Computed values

crystal & space group & case & theory & remark & result & measured \\
\hline
PdCuPtSn & #216 & - & PBE & - & volume 16.0 Å³ per atom & - \\
ZrHfN$_{2}$ & #59 & - & PBE & - & electronic DOS in a window of about ±0.2 eV centered on the Fermi energy 0.314 states/eV per atom & - \\
titanium(IV) telluride & #227 & keeping the SnTe$_{2}$ lattice & PBEsol & - & lowest zone-center optical phonon frequency (negative if imaginary) 61.93 cm-1 & - \\
PbSiGe2 & R3m & - & PBEsol & - & volume 26.3 Å³ per atom & - \\
EuBe$_{2}$Si$_{2}$O$_{7}$ & #31 & - & PBE+U & - & ΔH$_{f}$ -3.27 eV per atom & - \\
HfZrGe$_{2}$O$_{8}$ & #82 & +1.6% biaxial strain in (001), no Poisson relaxation & PBE & - & mean nearest-neighbor separation 1.880 Å; minimum first-shell coordination distance d$_{min}$ of Hf 2.172 Å; first-shell Hf bond distance (max.) 2.297 Å & - \\
L12 PdAu$_{3}$ & - & - & PBEsol & - & volume 16.3 Å³ per atom & - \\
Pb$_{3}$CdTe$_{4}$ & #166 & - & PBEsol & - & volume 31.7 Å³ per atom & - \\
SrAl$_{2}$ZrO$_{6}$ & #123 & external pressure of 6 GPa & PBEsol & - & hole conductivity effective mass (directional harmonic mean) 0.768 m_e & - \\
cubic barium metastannate & - & +1% strain along [111], no Poisson relaxation & rigid-ion Morse (force field) & - & lowest zone-center optical phonon frequency (negative if imaginary) 135.0 cm-1 & - \\
β-trisilicon tetranitride & - & [0001] axis strained uniaxially by -1.5% & PBE+D3 & - & hole conductivity effective mass (directional harmonic mean) 1.017 m_e & - \\
calcium ruthenium trioxide & #74 & - & r²SCAN & doubtful & volume 11.4 Å³ per atom & CaRuO3 (Pnma): volume = 11.29 Å³/atom (diffraction) \\